Calculated properties

formula, space group, measured, theory, remark, result
spinel zinc ferrite, Fd-3m, -, r2SCAN+U, in its own antiferromagnetic order, magnetic moment per atom 0.00 μB per atom
pseudowollastonite-type strontium metasilicate, -, "volume = 14.87 Å³/atom (293 K, diffraction)", "PET-OMat (a learned potential that was trained on PBE), at its own relaxed structure and not DFT's", -, atomic volume 15.4 Å³ per atom
Tl₂Hg₃Se₄, C2/c, "volume = 27.26 Å³/atom (293 K, diffraction)", r2SCAN+rVV10, -, atomic volume 27.7 Å³ per atom
CaMgSi (calcium magnesium silicide), Pnma, band gap = 0.26 eV (photoemission), PBE0, -, computed Eg 0.87 eV
inverse spinel magnesium indium sulfide, Imma, -, HSEsol, -, bulk modulus B 80 GPa
CsGdZnTe3, Cmcm, "band gap = 2.12 eV (orthorhombic, approximate)", DFT-PBEsol, -, computed lowest direct bandgap 0.95 eV
Ca₂Mg₅Si₈O₂₂(OH)₂, C2/m, "refractive index = 1.61 (tremolite, at 589 nm, mean index), size of the birefringence = 0.0265 (tremolite, single crystal)", BLYP, "of the electrons alone, at long wavelengths", refractive index n 1.64; refractive index anisotropy (Δn) 0.0362
LiTi₂O₄ spinel, -, a = 8.391 Å (diffraction), LAK, -, cell parameter a 8.442 Å
anti-CdCl2-type diyttrium carbide, -, -, HSE06+D3, -, formation energy -0.41 eV per atom
fluorite-type AuGa₂, -, -, optB86b-vdW, -, elastic stiffness constant C33 86.7 GPa; elastic stiffness constant C44 22.3 GPa; elastic stiffness constant C66 22.3 GPa
Fe₂P (diiron phosphide), P-62m, "volume = 11.46 Å³/atom (295 K, diffraction)", DFT (LDA), -, atomic volume 10.2 Å³ per atom
MnB₄ (manganese tetraboride), P2₁/c, -, B3LYP, -, elastic stiffness constant C33 532 GPa; elastic stiffness constant C44 244 GPa; elastic stiffness constant C66 240 GPa
CeRhIn₅, P4/mmm, "a = 4.656, c = 7.542 Å (single crystal, single-crystal diffraction)", DFT-PBE, -, cell parameter a 4.711 Å; cell parameter along the c axis 7.563 Å
Sr₂ZnSn₂OS₆, P-42₁m, -, DFT-HSE06, -, atomic volume 25.1 Å³ per atom
alpha-nickel(II) sulfide, P6₃/mmc, "bulk modulus = 156 GPa (NiAs type, diamond-anvil powder XRD)", r2SCAN+D3, D3 may have made this false, bulk modulus B 118 GPa
CePO₄ (cerium(III) phosphate), P2₁/c, "formation enthalpy = -1964 kJ/mol, or -3.392 eV/atom (powder, 298 K, oxide melt solution calorimetry)", optB88-vdW, -, formation energy -3.14 eV per atom